Ga3Al3P4As2 in Pmm2, orthorhombic, +1% strain applied along the [010] axis
functional: SevenNet-l3i5 (machine-learned potential)
mean atomic volume: 21.8 A^3/atom

HfNb3O8 (hafnium niobium oxide) in Immm, orthorhombic
functional: DFT-r2SCAN
remark: doubtful: it includes the strain energy of another functional's geometry
ΔHf: -3.02 eV atom⁻¹

PbHgSe2 (lead mercury selenide) in P4/mmm, tetragonal, under 1.5 GPa
functional: DFT-r2SCAN
mean atomic volume: 25.9 A^3/atom

intermetallic AgAl3 in P-6m2, hexagonal
functional: WC
frequency of the lowest Γ-point optical mode (negative values denote imaginary frequencies): 89.40 cm-1

intermetallic RhPtAl2 in P4/mmm, tetragonal
functional: RPBE
remark: doubtful: it includes the strain energy of another functional's geometry
ΔHf: -0.94 eV atom⁻¹

Pb4S2SeTe in R3m
functional: MACE-MPA-0 (machine-learned potential)
frequency of the lowest Γ-point optical mode (negative values denote imaginary frequencies): 10.33 cm-1

CdHgMg2Se4 (cadmium mercury magnesium selenide) in Pmm2, orthorhombic, shear strain of +1.5% between the [010] and [100] directions
functional: HSE06@PBE
calculated smallest direct gap: 1.738 eV

intermetallic TaW2 in Fmmm, orthorhombic, biaxial ε∥ = +0.75%, (001) plane
functional: DFT-PBE
mean atomic volume: 16.8 A^3/atom

TaMnGa2 in Cmmm
functional: DFT-PBEsol
calculated energy gap: 0.00 eV

delta-MoN in P63mc, hexagonal, biaxial ε∥ = +1.5%, (0001) plane
functional: PET-OMAD-S (machine-learned potential)
mean atomic volume: 10.0 A^3/atom
experiment: unstrained MoN (P63mc): volume = 10.01 Å³/atom (diffraction)

La3AlGe (lanthanum aluminum germanide) in Pm-3m, cubic
functional: DFT-PBE
ΔHf: -0.10 eV atom⁻¹

Sc2GeHfO7 in Cm
functional: MACE-MPA-0 (machine-learned potential)
Hill-averaged shear modulus GH: 42.66 GPa
Hill-averaged Young's modulus: 115.0 GPa
Poisson's ratio (Voigt–Reuss–Hill average): 0.348
longitudinal wave speed cL in a polycrystal: 6.103 km s⁻¹
isotropic aggregate VS: 2.944 km s⁻¹
elastic-constant Debye temperature TD: 409.8 K